Calculated properties

Cr4KCsAs4 (#12), at 1 GPa
functional: PBE
lattice parameter along the a axis: 16.67 Å
b: 3.781 Å
lattice parameter c: 6.667 Å
density: 5.478 g/cc
⟨d_NN⟩: 2.608 Å
shortest As–neighbor distance in the first coordination shell: 2.420 Å

ramsdellite MnO2 (Pnma)
functional: PBE
lattice parameter along the a axis: 9.291 Å
b: 2.870 Å
lattice parameter c: 4.599 Å
density: 4.708 g/cc
⟨d_NN⟩: 1.890 Å
shortest O–neighbor distance in the first coordination shell: 1.882 Å
measured: a = 9.32, b = 2.85, c = 4.46 Å (diffraction, on the paper's own axes), density = 4.83 g/cm³ (ramsdellite, measured specific gravity)

Sc4YN5 (#166)
functional: PBEsol
lattice parameter along the a axis: 3.219 Å
lattice parameter c: 39.42 Å
density: 4.771 g/cc
⟨d_NN⟩: 2.267 Å
shortest N–neighbor distance in the first coordination shell: 2.256 Å
maximum first-shell N–neighbour separation r_max: 2.355 Å

ZrSe2 (#164), +1% uniaxial strain along [1-100]
functional: PBE+D3(BJ)
lattice parameter along the a axis: 3.760 Å
lattice parameter c: 6.008 Å
density: 5.660 g/cc
⟨d_NN⟩: 2.682 Å
shortest Se–neighbor distance in the first coordination shell: 2.682 Å
maximum first-shell Se–neighbour separation r_max: 2.690 Å
measured: unstrained ZrSe2 (hexagonal, P-3m1): a = 3.798, c = 6.192 Å, density = 5.48 g/cm³

lepidocrocite (HFeO2) (Cmcm)
functional: r²SCAN
remark: not the ground state
lattice parameter along the a axis: 3.047 Å
lattice parameter c: 3.906 Å
shortest Fe–neighbor distance in the first coordination shell: 1.989 Å
maximum first-shell Fe–neighbour separation r_max: 2.087 Å
measured: a = 3.06, b = 12.51, c = 3.87 Å (diffraction, on the paper's own axes)

La2NiAl7 (I41md)
functional: PBE
lattice parameter along the a axis: 6.174 Å
lattice parameter c: 21.26 Å

Cu3In2GaSe6 (P-4m2), -0.5% biaxial strain in the (001) plane
functional: PBEsol
lattice parameter along the a axis: 4.023 Å
lattice parameter c: 17.18 Å
density: 5.755 g/cc
⟨d_NN⟩: 2.429 Å
shortest Se–neighbor distance in the first coordination shell: 2.382 Å
maximum first-shell Se–neighbour separation r_max: 2.606 Å

SnGeO2 (#129), +3% biaxial strain in the (001) plane
functional: rev-vdW-DF2
lattice parameter along the a axis: 3.840 Å
lattice parameter c: 9.060 Å
density: 5.551 g/cc
⟨d_NN⟩: 2.194 Å
shortest O–neighbor distance in the first coordination shell: 2.141 Å
maximum first-shell O–neighbour separation r_max: 2.247 Å

ZnSiN2 (#160), -1.6% biaxial strain in the (0001) plane
functional: PBEsol
lattice parameter along the a axis: 3.010 Å
lattice parameter c: 15.62 Å
density: 4.938 g/cc
⟨d_NN⟩: 1.769 Å
shortest N–neighbor distance in the first coordination shell: 1.648 Å
maximum first-shell N–neighbour separation r_max: 2.085 Å

SnSi3 (#156), +3.6% uniaxial strain along [1-100]
functional: r²SCAN
lattice parameter along the a axis: 4.125 Å
lattice parameter c: 6.658 Å
density: 3.514 g/cc
⟨d_NN⟩: 2.430 Å
shortest Sn–neighbor distance in the first coordination shell: 2.542 Å
maximum first-shell Sn–neighbour separation r_max: 2.611 Å

Sr3Nb2S7 (C2/m), at 0.5 GPa
functional: PBEsol
lattice parameter along the a axis: 6.726 Å
b: 6.723 Å
lattice parameter c: 12.57 Å
density: 4.083 g/cc
⟨d_NN⟩: 2.555 Å
shortest S–neighbor distance in the first coordination shell: 2.376 Å

Ta2CS (#166), -3.6% biaxial strain in the (10-10) plane
functional: PBEsol
lattice parameter along the a axis: 3.283 Å
lattice parameter c: 17.21 Å
density: 13.05 g/cc
⟨d_NN⟩: 2.245 Å
shortest C–neighbor distance in the first coordination shell: 2.135 Å
maximum first-shell C–neighbour separation r_max: 2.187 Å

PdPt3GeSi3 (#6), +2% uniaxial strain along [010]
functional: r²SCAN
lattice parameter along the a axis: 5.626 Å
b: 3.667 Å
lattice parameter c: 5.995 Å
density: 11.39 g/cc
⟨d_NN⟩: 2.432 Å
shortest Pt–neighbor distance in the first coordination shell: 2.407 Å

Zr2HfGeO8 (#82), -1% biaxial strain in the (001) plane
functional: PBEsol
lattice parameter along the a axis: 4.942 Å
lattice parameter c: 10.48 Å
density: 7.282 g/cc
⟨d_NN⟩: 1.934 Å
shortest Zr–neighbor distance in the first coordination shell: 2.027 Å
maximum first-shell Zr–neighbour separation r_max: 2.206 Å

ZrHf3O8 (#121)
functional: PBEsol
lattice parameter along the a axis: 5.049 Å
lattice parameter c: 10.31 Å
density: 9.537 g/cc
⟨d_NN⟩: 2.068 Å

ZrCu (#221), +1% biaxial strain in the (111) plane
functional: PBEsol
lattice parameter along the a axis: 3.236 Å
density: 7.584 g/cc
⟨d_NN⟩: 2.766 Å
shortest Cu–neighbor distance in the first coordination shell: 2.766 Å
maximum first-shell Cu–neighbour separation r_max: 2.815 Å
relative change in the (111) interplanar spacing: -0.947 %
measured: unstrained ZrCu (amorphous, metallic glass): density = 7.33 g/cm³; unstrained ZrCu (Pm-3m): a = 3.256 Å (reference value quoted for comparison with XRD)

Sc2Cd3Sb4 (P-43m), at 1 GPa
functional: PBEsol
lattice parameter along the a axis: 6.500 Å
density: 5.528 g/cc
⟨d_NN⟩: 2.811 Å
mean distance d_avg of the 4 nearest atoms from the Cd site: 2.818 Å

ScGe2SbTe5 (#156)
functional: rev-vdW-DF2
lattice parameter along the a axis: 4.214 Å
lattice parameter c: 17.06 Å
density: 6.011 g/cc
⟨d_NN⟩: 2.931 Å

MoReTe4 (P-6m2)
functional: rev-vdW-DF2
lattice parameter along the a axis: 3.594 Å
lattice parameter c: 13.71 Å
density: 8.583 g/cc
⟨d_NN⟩: 2.718 Å

CrNaSSe (#160)
functional: PBE
lattice parameter along the a axis: 3.679 Å
lattice parameter c: 20.01 Å
density: 3.950 g/cc
⟨d_NN⟩: 2.578 Å

Fe2CoO4 (#227), at 10 GPa
functional: PBEsol
lattice parameter along the a axis: 7.945 Å
density: 6.215 g/cc
⟨d_NN⟩: 1.874 Å
shortest O–neighbor distance in the first coordination shell: 1.860 Å
maximum first-shell O–neighbour separation r_max: 1.909 Å
ΔV/V_0: -3.738 %
measured: Fe2CoO4 (cubic spinel, Fd-3m) at ambient pressure: density = 5.236 g/cm³ (ceramic, 298 K, X-ray density); Fe2CoO4 (spinel, Fd-3m) at ambient pressure: a = 8.392 Å

GeAsSe, 2D sheet
functional: r²SCAN
lattice parameter along the a axis: 5.068 Å
b: 10.25 Å
⟨d_NN⟩: 2.395 Å
z_max − z_min of the atomic positions: 3.381 Å

Ti2N2ClBr (#25)
functional: PBE+D3(BJ)
lattice parameter along the a axis: 3.298 Å
b: 3.929 Å
lattice parameter c: 8.005 Å
density: 3.828 g/cc
⟨d_NN⟩: 2.174 Å

baddeleyite TiO2
functional: PBE
lattice parameter along the a axis: 4.856 Å
b: 4.907 Å
lattice parameter c: 5.104 Å
density: 4.432 g/cc
⟨d_NN⟩: 1.910 Å
β (conventional cell): 100.2 °
measured: density = 4.72 g/cm³ (akaogiite)